Calculated properties

crystal & space group & system & functional & remark & result & experimental value \\
\hline
ZnNi$_5$P & P4/mmm & substitutional carbon on the phosphorus site, 1-in-4 replacement & GGA-PBEsol & - & substitution energy 3.00 eV & - \\
InZn$_2$LaMg & I$\bar{4}$m2 & neutral antisite magnesium on the zinc sublattice, 25 atoms per supercell, pure elements as reference & r²SCAN & - & formation energy 0.76 eV & - \\
(110) ordered SrMg$_{0.5}$Zn$_{0.5}$ surface & P4/mmm & slab thickness = 8.2 Å & PET-OMat-S (machine-learned potential) & - & surface energy 0.43 J/m2 & - \\
Sc$_2$GeTe$_4$ & P$\bar{1}$ & - & PET-OMAD-S (machine-learned potential) & - & volume 28.6 Å³/atom & - \\
PbBiO2Cl & Cmcm & - & OFR2 & - & calculated band gap 2.23 eV & optical gap = 2.45 eV (at an unstated temperature, by diffuse reflectance, on a powder) \\
Zn$_2$CdMg$_2$O$_5$ & Imm2 & substitutional mercury on the zinc site (site 1 of 2), 1-in-10 replacement & LDA & doubtful: it includes the strain energy of another functional's geometry & substitution energy 2.36 eV & - \\
Na$_5$PO$_4$Te & P4/nmm & - & mBJ & doubtful & hole mass (harmonic mean over directions) 2.788 m_e & - \\
Al$_4$NiSc & P2$_1$/m & - & AM05 & - & density of states within about 0.4 eV of the Fermi level 0.330 states/eV per atom & - \\